DFT results

- Ga2Ag3Ca [Cmmm], under biaxial strain of -1% in the (001) plane: DFT-PBEsol atomic volume 18.7 Å³/atom
- ε-SnAg3 [Pmmn], under biaxial strain of -1% in the (001) plane: DFT-PBEsol atomic volume 18.0 Å³/atom [experiment: unstrained SnAg3 (Pmmn): volume 18.49 Å³/atom (diffraction)]
- HfTi2NbN4 [Pmm2]: DFT-PBEsol atomic volume 10.2 Å³/atom
- In5PSb4 [I-4]: PET-OMat-S+D3(BJ) (machine-learned potential) atomic volume 32.9 Å³/atom
- YGaO3 [R3c]: DFT (LDA) atomic volume 11.1 Å³/atom
- NiTa3 [Pm-3n]: DFT (LDA) atomic volume 15.7 Å³/atom
- Ga2Au2HfLa [P-6m2]: SCAN+rVV10 atomic volume 20.2 Å³/atom
- Al7As4Sb3 [R3m]: HISS atomic volume 25.3 Å³/atom
- chalcopyrite ZnGeAs2: DFT-r2SCAN atomic volume 22.5 Å³/atom [experiment: volume 22.40 Å³/atom (diffraction)]
- PtMg2SrGe [I4mm]: DFT (LDA) atomic volume 21.5 Å³/atom
- B3N2As [P3m1], at 4 GPa: GFN1-xTB (tight binding) atomic volume 8.2 Å³/atom
- GaAlBSb3 [Imm2]: MACE-MPA-0 (machine-learned potential) atomic volume 25.6 Å³/atom
- Al3GaAs2P2 [P3m1]: PET-MAD-S 1.6 (machine-learned potential) atomic volume 21.7 Å³/atom
- Cu4CoFeTa2 [Cmmm]: DFT-r2SCAN atomic volume 12.6 Å³/atom
- Fe3MoSi2 [P4/mmm], uniaxial strain ε = -0.8% along [001]: MS-B86bl atomic volume 11.0 Å³/atom
- PtPdTi6 [Pm-3], under biaxial strain of +1.5% in the (110) plane: DFT-HSE06 atomic volume 16.0 Å³/atom
- Sc2HfInC [P4/mmm], +0.5% uniaxial strain along [110]: DFT-HSE06 atomic volume 18.5 Å³/atom
- ScGa2AlN4 [P3m1], -3% biaxial strain in the (0001) plane: PET-OMat-S (machine-learned potential) atomic volume 11.7 Å³/atom
- Fe2P-type Pd2Ge: PET-OMat-S (machine-learned potential) atomic volume 15.4 Å³/atom
- Ga2In2S3Se [R3m], under biaxial strain of +2% in the (0001) plane: r2SCAN+D3(BJ)+SOC atomic volume 25.4 Å³/atom
- MgAl2GeN4 [I-42m]: PET-MAD-S 1.6 (machine-learned potential) atomic volume 11.1 Å³/atom
- Zn2ScSbO6 [R3]: MACE-MPA-0 (machine-learned potential) atomic volume 11.5 Å³/atom
- TaSe2 [R-3m], under biaxial strain of +1% in the (0001) plane: optB88-vdW atomic volume 23.5 Å³/atom [experiment: unstrained TaSe2 (P63/mmc): volume 21.75 Å³/atom (diffraction)]
- CuAg2Ca3 [Cmmm]: DFT-HSE06 atomic volume 25.5 Å³/atom
- Ir2Hf [Cmmm]: MACE-MPA-0 (machine-learned potential) atomic volume 16.3 Å³/atom
- SrMgS2O8 [R-3]: PBEsol+D3(BJ) atomic volume 11.3 Å³/atom
- Al6Cu2NiCoIr2 [I4mm]: DFT-r2SCAN atomic volume 12.6 Å³/atom
- WHfSe2Te2 [P-6m2]: r2SCAN+rVV10 atomic volume 25.0 Å³/atom
- Ca3MgSe4 [Imm2]: DFT-r2SCAN atomic volume 30.0 Å³/atom
- ZrHfGe2As2 [P4mm]: WC atomic volume 18.3 Å³/atom
- ZnPtIrTa [I-4m2]: DFT-HSE06 atomic volume 14.9 Å³/atom
- Ni2ZrLaGe2 [P-3m1]: DFT (LDA) atomic volume 17.5 Å³/atom